DFT results

HSE06 hybrid DFT run on Ag3AsO4 in #218 finished: E_form = -0.68 eV atom⁻¹; vs experiment: formation enthalpy -634 kJ/mol (cubic, 298 K)
r2SCAN meta-GGA run on GaAs, +3.6% uniaxial strain along [111] (remark: without LO-TO splitting) finished: highest Γ-point phonon frequency = 262 1/cm; vs experiment: unstrained GaAs (F-43m): highest zone-centre phonon 267.5 cm⁻¹ (zone-centre TO phonon)
PET-OMat-S (machine-learned potential) run on Rb2Na2SeTe in #99 (remark: without LO-TO splitting) finished: highest Γ-point phonon frequency = 180 1/cm
DFT-LDA run on Y2ScInN4 in Pmmm finished: mh* (harmonic average over directions) = 0.316 m_0
HSE06+D3 run on SrCaCdI6 in #149 finished: calculated density = 4.352 g/cc, average nearest-neighbour interatomic distance = 3.072 Å, unit-cell edge length a = 7.835 Å, cell parameter along the c axis = 7.188 Å, mean interatomic distance between calcium and its 6 nearest neighbouring atoms = 3.146 Å, mean interatomic distance between strontium and its 6 nearest neighbouring atoms = 3.269 Å
DFT (PBEsol) run on GaAlAsBi in #160 finished: volume per atom = 27.1 A^3/atom
PET-OMat-S (machine-learned potential) run on Ru4NiPd3Si4 in #121 (remark: without LO-TO splitting) finished: highest Γ-point phonon frequency = 430 1/cm
DFT (PBEsol) run on TiP-type ZrAs in P63/mmc, started as P63/mmc finished: ρab (phonon-limited, 300 K) = 27.63 μΩ·cm, 300 K lattice-scattering resistivity along c = 40.42 μΩ·cm, electron-phonon mass enhancement parameter λ = 0.216, mean free path of electrons at room temperature = 9.738 nm; vs experiment: resistivity 393 μΩ cm (powder, 300 K, four-lead)